According to BEEF-vdW, barium gold zinc arsenide (Ba₃Au₂Zn₂As₄) (No. 164) (remark: doubtful: differences from other cells or methods may come from unequal k-meshes, smearings or other settings; without LO-TO splitting) has a highest phonon wavenumber at q = 0 (without LO–TO splitting) of 187 cm-1.
At the r2SCAN+D3(BJ) level, yttrium niobate (YNbO₄) (No. 65) (remark: without LO-TO splitting) shows a highest phonon wavenumber at q = 0 (without LO–TO splitting) of 802 cm-1. Experiment gives YNbO4 (M fergusonite (monoclinic), C2/c) a highest zone-centre phonon of 832 cm⁻¹ (Raman-active modes only, Raman spectroscopy).
At the HSE06 level, MgInAlO4 (Imma) (remark: without LO-TO splitting) shows a highest phonon wavenumber at q = 0 (without LO–TO splitting) of 678 cm-1.
At the r²SCAN level, ordered GaAs₀.₈Sb₀.₂ (No. 44) (remark: without LO-TO splitting) shows a highest phonon wavenumber at q = 0 (without LO–TO splitting) of 264 cm-1.
At the r²SCAN level, barium hafnium sulfide (Ba₂HfS₄) (No. 139) ((001) biaxial strain, ε = -1.5%) (remark: without LO-TO splitting) shows a highest phonon wavenumber at q = 0 (without LO–TO splitting) of 391 cm-1.
According to PET-MAD-S 1.6 (machine-learned potential), intermetallic Zr₂AgAuZn₂ (No. 187) (at 2.5 GPa) (remark: without LO-TO splitting) has a highest phonon wavenumber at q = 0 (without LO–TO splitting) of 226 cm-1.
At the SevenNet-0 (machine-learned potential) level, Ga₃AlP₂Sb₂ (No. 35) (ε_[001] = +1.5%, uniaxial) (remark: without LO-TO splitting) shows a highest phonon wavenumber at q = 0 (without LO–TO splitting) of 366 cm-1.
According to rVV10, Ba2SCl2 (P-3m1) (remark: without LO-TO splitting) has a highest phonon wavenumber at q = 0 (without LO–TO splitting) of 190 cm-1.
At the MACE-MPA-0 (machine-learned potential) level, rhombohedral perovskite potassium niobate (remark: without LO-TO splitting) shows a highest phonon wavenumber at q = 0 (without LO–TO splitting) of 572 cm-1. In the lab, it shows a highest zone-centre phonon of 600 cm⁻¹ (A1(TO) frequency).
At the PET-OMAD-S (machine-learned potential) level, intermetallic Be₄IrGa (No. 216) (remark: without LO-TO splitting) shows a highest phonon wavenumber at q = 0 (without LO–TO splitting) of 768 cm-1.
According to HSE06, intermetallic ZrIrCuZn (No. 119) (remark: without LO-TO splitting) has a highest phonon wavenumber at q = 0 (without LO–TO splitting) of 233 cm-1.
At the PBEsol level, magnesium zinc arsenide (Mg₂ZnAs₂) (No. 156) ((0001) biaxial strain, ε = -2.25%) (remark: without LO-TO splitting) shows a highest phonon wavenumber at q = 0 (without LO–TO splitting) of 314 cm-1.
At the MACE-MPA-0+D3(BJ) (machine-learned potential) level, SbGaTe₃ (No. 11) (remark: without LO-TO splitting) shows a highest phonon wavenumber at q = 0 (without LO–TO splitting) of 183 cm-1.
According to HSE06, intermetallic Rh₅Cu (No. 123) (at 16 GPa) (remark: without LO-TO splitting) has a highest phonon wavenumber at q = 0 (without LO–TO splitting) of 292 cm-1.
According to PET-OMat-S (machine-learned potential), intermetallic LaAg₅ (No. 191) (remark: without LO-TO splitting) has a highest phonon wavenumber at q = 0 (without LO–TO splitting) of 190 cm-1.
At the PET-OMat-S (machine-learned potential) level, Sr2CuAl (R3m) (remark: without LO-TO splitting) shows a highest phonon wavenumber at q = 0 (without LO–TO splitting) of 243 cm-1.
At the PBEsol level, rubidium sodium arsenide (RbNa₂As) (No. 166) (remark: without LO-TO splitting) shows a highest phonon wavenumber at q = 0 (without LO–TO splitting) of 189 cm-1.
At the PBEsol level, ordered PbS₀.₂Te₀.₈ (No. 12) (remark: without LO-TO splitting) shows a highest phonon wavenumber at q = 0 (without LO–TO splitting) of 158 cm-1.
According to r²SCAN, MnNiSi4 (P4/mmm) (remark: without LO-TO splitting) has a highest phonon wavenumber at q = 0 (without LO–TO splitting) of 513 cm-1.
At the r²SCAN level, hexagonal cadmium sulfide (ε_[112̄0] = -2%, uniaxial) (remark: without LO-TO splitting) shows a highest phonon wavenumber at q = 0 (without LO–TO splitting) of 299 cm-1. Experimentally, CdS (F-43m) has a highest zone-centre phonon of 246 cm⁻¹ (film, 4.1 nm, 100 K, in situ resonant Raman).
According to r²SCAN, intermetallic TiPtAg (No. 107) (keeping the TiNiAg lattice) (remark: without LO-TO splitting) has a highest phonon wavenumber at q = 0 (without LO–TO splitting) of 280 cm-1.
According to PET-MAD-S 1.6 (machine-learned potential), intermetallic TaVWRu (No. 99) (ε_[110] = -3%, uniaxial) (remark: without LO-TO splitting) has a highest phonon wavenumber at q = 0 (without LO–TO splitting) of 285 cm-1.
At the rev-vdW-DF2 level, barium gold gallium germanide (BaAu₂GaGe) (No. 119) (remark: without LO-TO splitting) shows a highest phonon wavenumber at q = 0 (without LO–TO splitting) of 176 cm-1.
At the r²SCAN level, BeHg2Zn2Se5 (I-4m2) (remark: without LO-TO splitting) shows a highest phonon wavenumber at q = 0 (without LO–TO splitting) of 472 cm-1.
According to HISS, intermetallic Rh₂CoAl₃ (No. 123) (remark: without LO-TO splitting) has a highest phonon wavenumber at q = 0 (without LO–TO splitting) of 406 cm-1.
According to r²SCAN, strontium tin nitride (SrSnN₂) (No. 122) (remark: without LO-TO splitting) has a highest phonon wavenumber at q = 0 (without LO–TO splitting) of 675 cm-1.
According to r²SCAN, rubidium azide (RbN₃) (No. 123) (remark: without LO-TO splitting) has a highest phonon wavenumber at q = 0 (without LO–TO splitting) of 2216 cm-1. In the lab, RbN3 (I4/mcm) shows a highest zone-centre phonon of 2008 cm⁻¹ (infrared).
At the PET-OMat-S (machine-learned potential) level, GaGe₂P (No. 122) (remark: without LO-TO splitting) shows a highest phonon wavenumber at q = 0 (without LO–TO splitting) of 341 cm-1.
At the PBEsol level, strontium aluminum telluride (SrAl₂Te₄) (No. 125) ((110)-plane biaxial strain: -3%, cell clamped out of plane) (remark: without LO-TO splitting) shows a highest phonon wavenumber at q = 0 (without LO–TO splitting) of 372 cm-1.
According to PET-OMAD-S (machine-learned potential), gold gallium aluminum oxide (Au₂GaAlO₄) (No. 51) (remark: without LO-TO splitting) has a highest phonon wavenumber at q = 0 (without LO–TO splitting) of 708 cm-1.
According to r²SCAN, LaHfN₂I (No. 11) (at 2 GPa) (remark: without LO-TO splitting) has a highest phonon wavenumber at q = 0 (without LO–TO splitting) of 681 cm-1.
At the HSE06 level, intermetallic WPd₃ (No. 194) (remark: without LO-TO splitting) shows a highest phonon wavenumber at q = 0 (without LO–TO splitting) of 241 cm-1.